First-principles data

Cs2Se [P63/mmc]; HSE06@PBE; theoretical smallest direct gap 2.744 eV
In6GaAlN8 [P3m1], +3% biaxial strain in the (0001) plane; LDA; lattice constant a 7.013 Å; lattice constant c 5.406 Å; density 6.473 g/cm³; mean distance to the nearest neighbour 2.012 Å; shortest distance from Al to its first shell of neighbours 1.880 Å; longest distance from Al to its first shell of neighbours 1.944 Å
rock-salt TiN [Fm-3m], on the lattice of GaN; PET-OMAD-S (machine-learned potential); bulk modulus 269 GPa [lab value: unstrained TiN (rock-salt, Fm-3m): bulk modulus = 318 GPa]
monoclinic Ni3Sn4 [C2/m, no. 12]; LDA; density of states within about 0.2 eV of the Fermi level 0.398 states/eV per atom
sphalerite ZnTe; PBE+D3(BJ); mean electronic relative permittivity 8.864 [lab value: electronic permittivity = 7.28]
cubic Bi [Im-3m, no. 229]; MACE-MPA-0 (machine-learned potential); volume 31.4 Å³/atom [lab value: Bi (R-3m): volume = 35.38 Å³/atom (diffraction)]
orthorhombic Na3FeO4 [Pmn2_1, no. 31], -0.8% biaxial strain parallel to (001); PBE; magnetic moment 0.38 μB/atom
trigonal Hf2WMo3N6 [P3m1, no. 156], under 4 GPa; PBEsol; density of states within about 0.4 eV of the Fermi level 0.346 states/eV per atom
Pb2ZrNbO6 [P4/mmm]; MACE-MPA-0 (machine-learned potential); lowest optical phonon at the zone centre (negative if imaginary) -123.3 cm⁻¹
orthorhombic Sn2ZrTiO6 [Pmm2, no. 25], under uniaxial strain of +3% in the [010] direction; r²SCAN (remark: doubtful); hole mass (harmonic mean over directions) 0.528 m_e
PbZnTe2 [P-4m2]; SCAN; theoretical smallest direct gap 1.429 eV
rhombohedral PbSi4C5 [R3m, no. 160], -2.4% biaxial strain parallel to (0001); PBE; volume 11.5 Å³/atom
Sc2GeSiO7 [Cm], on the lattice of In2GeSiO7; PBEsol; mean distance to the nearest neighbour 1.769 Å; mean distance from the Sc site to its 6 nearest neighbours 2.148 Å
triclinic SiO2 [P1, no. 1], +1% biaxial strain parallel to (001); PBEsol; volume 17.5 Å³/atom [lab value: unstrained SiO2 (P1): volume = 14.74 Å³/atom (diffraction)]
Hf3ZrSe8 [C2/m], +1% biaxial strain in the (100) plane; r²SCAN+rVV10 (remark: doubtful); electron effective mass 0.52 m_e
hexagonal TaNbVN3 [P-6, no. 174], -1.5% biaxial strain parallel to (0001); PBEsol (remark: doubtful: the k-mesh, or the interpolation on it, may be too coarse); density of states within about 0.2 eV of the Fermi level 0.218 states/eV per atom
Bi3SbSe6, sheet; PBE0@PBE; theoretical band gap 1.84 eV
rhombohedral Pd3Cu3Sn2 [R-3m, no. 166], under 16 GPa; r²SCAN; volume 13.8 Å³/atom
trigonal Sn2PtSe6 [P-3m1, no. 164]; PBE (remark: doubtful: it includes the strain energy of another functional's geometry); formation energy -0.31 eV/atom
tetragonal Sr2ZrHfO6 [P4/mmm, no. 123]; PW91 (remark: doubtful: it includes the strain energy of another functional's geometry); formation energy -3.47 eV/atom
orthorhombic AlB6N7 [Fmm2, no. 42], under 2 GPa; GFN1-xTB (tight binding); theoretical band gap 3.11 eV
Sn [Fd-3m], at 8 GPa; TPSS; volume 31.2 Å³/atom [lab value: Sn (Fd-3m) at ambient pressure: volume = 34.19 Å³/atom (diffraction)]
orthorhombic InGaAs2 [Pmn2_1, no. 31], using the InGaP2 cell parameters; PBEsol0; theoretical band gap 1.96 eV [lab value: Ga0.5In0.5As (alloy, F-43m): band gap = 0.72 eV (polycrystal, 300 K, direct, n = 5e16 to 2.5e18 cm-3, photoconductivity)]
orthorhombic YAl2N3 [Cmc2_1, no. 36], under uniaxial strain of +2% in the [010] direction; PBEsol; volume 12.5 Å³/atom
monoclinic AlBN2 [Cm, no. 8], (001) plane strained biaxially by +1%, remaining dimensions unchanged; PBE; lowest optical phonon at the zone centre (negative if imaginary) 111.1 cm⁻¹; mean electronic relative permittivity 5.136; long-wavelength refractive index (mean over directions) 2.266
tetragonal LaInN2 [P4/mmm, no. 123]; PET-OMat-S (machine-learned potential); volume 16.3 Å³/atom
monoclinic BaSrTi2O6 [Pm, no. 6], (001) plane strained biaxially by +2.4%, remaining dimensions unchanged; PBE; electron effective mass 0.96 m_e
rhombohedral RhPt [R-3m, no. 166], +0.8% biaxial strain parallel to (0001); PBEsol; lowest optical phonon at the zone centre (negative if imaginary) 128.1 cm⁻¹
rhombohedral CoPt2Al [R3m, no. 160]; PBEsol; density of states within about 0.2 eV of the Fermi level 0.986 states/eV per atom; mean Fermi velocity 3.039 10⁵ m/s; spin polarisation near the Fermi level -36.92 %; largest spin moment on one atom 1.128 μB; Drude plasma energy (mean over directions) 5.285 eV; Drude plasma energy (in the basal plane) 5.931 eV
ScBiAl2O6 [P-3m1]; PBE; volume 11.9 Å³/atom
trigonal HfZr2CN2 [P3m1, no. 156], under uniaxial strain of +2.4% in the [0001] direction; PBEsol; lattice constant a 3.218 Å; lattice constant c 8.101 Å; density 9.164 g/cm³; mean distance to the nearest neighbour 2.282 Å; shortest distance from C to its first shell of neighbours 2.267 Å; longest distance from C to its first shell of neighbours 2.311 Å
cubic Si [Pm-3m, no. 221], -1% biaxial strain parallel to (111); GFN1-xTB (tight binding); theoretical band gap 0.00 eV [lab value: unstrained Si (crystalline, Fd-3m): band gap = 1.1 eV]